DFT results

When NpMnSe4 [P2/m] is calculated with r2SCAN+rVV10, the volume is 25.3 Å³/atom.
When Ga3Pd4Ba2Ge [P-4m2] is calculated with r2SCAN, the volume is 21.2 Å³/atom.
When Zr3MgP4 [P2/c] is calculated with r2SCAN, the volume is 18.6 Å³/atom.
We ran r2SCAN+rVV10 on Cd2Ba5Sb4O2 [C2/m] and found that its volume is 29.5 Å³/atom. In the lab, Cd2Ba5Sb4O2 (C2/m) shows a volume of 29.47 Å³/atom (200 K, diffraction).
When Al8Cr4Ce [I4/mmm] is calculated with r2SCAN, the volume is 16.6 Å³/atom.
We ran r2SCAN on In9Au2La3 [Immm] and found that its volume is 25.6 Å³/atom.
We ran r2SCAN+rVV10 on ThFr2Po3 [C2/m] and found that its volume is 49.2 Å³/atom.
We ran r2SCAN on AuCaSi [P6_3/mmc] and found that its volume is 21.9 Å³/atom.
We ran r2SCAN on Ba3O5C [I4/mcm] and found that its volume is 15.4 Å³/atom.
When KLi2MnBr6 [P-1] is calculated with r2SCAN+U+rVV10, the volume is 28.9 Å³/atom.
We ran r2SCAN+rVV10 on ScCsGeCl6 [P312] and found that its volume is 33.0 Å³/atom.
We ran r2SCAN on CrMn2Fe4 [P1] and found that its volume is 12.4 Å³/atom.
When Bi2Ga3In8 [C2/m] is calculated with r2SCAN, the volume is 26.3 Å³/atom.
We ran r2SCAN+U on NiGdRbO3 [Cmcm] and found that its volume is 17.4 Å³/atom.
We ran r2SCAN+U on mullite-type Mn2SmO5 and found that its volume is 11.3 Å³/atom.
When Na4Ba3As4 [Immm] is calculated with r2SCAN+rVV10, the volume is 27.5 Å³/atom.
When MgBa2 [P4/mmm] is calculated with r2SCAN, the volume is 50.6 Å³/atom.
We ran r2SCAN on Eu2Si5N8 [Pmn2_1] and found that its volume is 12.1 Å³/atom. Experimentally, Eu2Si5N8 (Pmn21) has a volume of 12.11 Å³/atom (293 K, diffraction).
When La5Y3S8 [R-3m] is calculated with r2SCAN, the volume is 23.8 Å³/atom.
When CoAcH6 [R-3m] is calculated with r2SCAN, the volume is 9.3 Å³/atom.
We ran r2SCAN on Ta2VSi6 [C222] and found that its volume is 13.8 Å³/atom.
We ran r2SCAN+rVV10 on NpNBr [R-3m] and found that its volume is 21.4 Å³/atom.
We ran r2SCAN+rVV10 on BiSr2F [Cmce] and found that its volume is 30.5 Å³/atom.
We ran r2SCAN on Zn3Au2 [Cmcm] and found that its volume is 15.3 Å³/atom.
We ran r2SCAN+rVV10 on K2Tl3InCl6 [C2/m] and found that its volume is 31.5 Å³/atom.
When Ni2BaGe2 [I4/mmm] is calculated with r2SCAN, the volume is 20.3 Å³/atom.
We ran r2SCAN+rVV10 on AuLa2Te [R-3m] and found that its volume is 32.1 Å³/atom.
We ran r2SCAN on RhAg7F12 [R-3] and found that its volume is 14.9 Å³/atom.
We ran r2SCAN on AgNaRbH3 [P2_1/m] and found that its volume is 19.3 Å³/atom.
We ran r2SCAN on Ta3C2 [R-3c] and found that its volume is 12.8 Å³/atom.
We ran r2SCAN+rVV10 on NpFr2O2Br4 [P2_1/c] and found that its volume is 33.8 Å³/atom.
When La2AsS [R-3m] is calculated with r2SCAN+rVV10, the volume is 27.3 Å³/atom.